{"compound": "TaNbV2O10", "space_group": "Pm", "method": "GGA-PBE", "shortest bond length from V to its first coordination sphere [Å]": 1.596, "first-shell V bond distance (max.) [Å]": 1.756}
{"compound": "SrPSe3", "space_group": "P21/c", "system": "-0.75% biaxial strain in the (001) plane", "method": "GGA-PBE", "cell length a [Å]": 7.069, "b-axis lattice constant [Å]": 7.837, "unit-cell edge length c [Å]": 12.04, "theoretical density [g/cm³]": 4.278, "mean NN distance [Å]": 2.407, "shortest bond length from Sr to its first coordination sphere [Å]": 3.192, "experimental value": "SrPSe3 (P21/c): a = 6.963 Å (single crystal, single-crystal X-ray diffraction, on the paper's own axes)"}
{"compound": "WSeTe", "system": "2D form", "method": "GGA-PBE", "ionization potential (IP) [eV]": 4.79}
{"compound": "GeNbCSn", "space_group": "P3m1", "method": "GGA-PBEsol", "enthalpy of formation [eV atom⁻¹]": 0.70}
{"compound": "ZrMoCSi", "space_group": "R3m", "method": "GGA-PBEsol", "volume [Å^3/atom]": 14.2}
{"compound": "SnPtS2Se2", "system": "sheet, -1.2% biaxial strain in its plane", "method": "rVV10", "calculated band gap [eV]": 0.80}
{"compound": "trigonal Sn4Ge7Si", "space_group": "P3m1", "method": "GGA-PBE", "near-Fermi-level density of states (DOS, window half-width ≈ 0.4 eV) [states/eV per atom]": 0.129}
{"compound": "hexagonal Pd10LaNa", "space_group": "P6/mmm", "method": "GGA-PBEsol", "near-Fermi-level density of states (DOS, window half-width ≈ 0.4 eV) [states/eV per atom]": 0.838}